First-principles data

[DFT-PBE] O3ScY [R-3c]: calculated minimum direct energy gap = 3.508 eV
[PBE+D3(BJ)] S2Se4Zr3 [C2/m]: calculated minimum direct energy gap = 0.974 eV
[GLLB-SC] ordered TiPtGe0.5Si0.5 [R3m]: calculated minimum direct energy gap = 1.853 eV
[GW (G0W0 from PBE)] Mg3ZnO4 [R-3m]: calculated minimum direct energy gap = 5.169 eV
[BLYP] LaTaO4 (lanthanum tantalate) [P2/c], at the lattice parameters of YTaO4: calculated minimum direct energy gap = 4.117 eV
[HSE06@PBE] C2PtRb2 [P-3m1]: calculated minimum direct energy gap = 1.879 eV
[DFT (LDA)] PbTiO3 [Amm2], -2% biaxial strain in the (001) plane: calculated minimum direct energy gap = 2.623 eV
[HSE06+D3(BJ)] Sb2Se2Te, isolated sheet: calculated minimum direct energy gap = 1.251 eV
[PBEsol+D3(BJ)] ordered Cd0.25Zn0.75O [Cm], (001) plane strained biaxially by +2.25%, remaining dimensions unchanged: calculated minimum direct energy gap = 0.191 eV [observed: Cd0.25Zn0.75O (alloy, P63mc): band gap = 2.46 eV (film, near-band-edge luminescence)]
[GW (G0W0 from PBE)] rutile-type silica: calculated minimum direct energy gap = 7.929 eV [observed: optical gap = 8.75 eV (single crystal, 290 K, optical absorption threshold)]
[revPBE] HfO9Pb3TiZr [P3m1], (0001) plane strained biaxially by +2%, remaining dimensions unchanged: calculated minimum direct energy gap = 2.785 eV
[DFT (LDA)] ordered ZrS1.5Se0.5, isolated sheet: calculated minimum direct energy gap = 0.867 eV
[DFT-HSE06] WSSe, sheet: calculated minimum direct energy gap = 2.372 eV
[HSE06+D3(BJ)] Hg2Mg3S6Zn [P3m1]: calculated minimum direct energy gap = 1.971 eV
[DFT (LDA)] K3Ca2Cl7 [I4/mmm]: calculated minimum direct energy gap = 4.720 eV
[DFT-HSE06] ordered AlSe0.75S0.25 [P3m1], at the lattice parameters of Ga4Se3S: calculated minimum direct energy gap = 2.587 eV
[PBE0] ordered Hf0.5Zr0.5O2 [P-4m2]: calculated minimum direct energy gap = 6.821 eV
[GW (G0W0 from PBE)] YTaO4 (yttrium tantalate) [I-4m2]: calculated minimum direct energy gap = 4.666 eV [observed: YTaO4 (C2/c): band gap = 5.0 eV (transmittance)]
[HSE06@PBE] HfO6SnSr2 [I4/m]: calculated minimum direct energy gap = 6.007 eV
[HSE06@PBE] Al2GaN3 [P3m1], P3m1 ordering, 33% unlike pairs: calculated minimum direct energy gap = 4.484 eV [observed: Al2GaN3 (alloy, P63mc): band gap = 4.87 eV (film, optical transmittance and reflectance)]
[DFT-PBEsol] BiScO3 (bismuth scandate) [R3c]: calculated minimum direct energy gap = 3.130 eV
[DFT-HSE06] elpasolite CLLC, sheared by +1.5% between the [001] and [110] axes: calculated minimum direct energy gap = 6.325 eV
[RPBE] Ge2Si [P3m1]: calculated minimum direct energy gap = 0.266 eV
[DFT-HSE06] HfS4Sn [P2/m], ε_biax = -1.5% in the (100) plane: calculated minimum direct energy gap = 1.636 eV
[DFT (LDA)] ordered AlAs0.5Sb0.5 [R3m]: calculated minimum direct energy gap = 0.571 eV
[rev-vdW-DF2] WMo3Se2Te6 [P3m1], -1.5% uniaxial strain along [1-100]: calculated minimum direct energy gap = 0.784 eV
[PBE0] Ag3I2Na3O2 [P-4m2], ε_biax = +2% in the (001) plane: calculated minimum direct energy gap = 3.495 eV
[HSE06+D3(BJ)] ordered Cd0.5Hg0.5Se0.5Te0.5 [R3m], ε_biax = +3% in the (0001) plane: calculated minimum direct energy gap = 0.331 eV
[GW (G0W0 from PBE)] ordered Mg0.5Zn0.5O [P-4m2], ε_biax = +1.5% in the (001) plane: calculated minimum direct energy gap = 3.559 eV [observed: Mg0.5Zn0.5O (alloy, P63mc): band gap = 4.5 eV (film)]
[GW (G0W0 from PBE)] CaCO3 (calcium carbonate) [Ama2], under 10 GPa pressure: calculated minimum direct energy gap = 8.194 eV
[HSE06@PBE] BaI2 (barium iodide) [P-3m1]: calculated minimum direct energy gap = 4.745 eV
[mBJ] ordered Na0.5Li0.5AsSe2 [Cm]: calculated minimum direct energy gap = 0.745 eV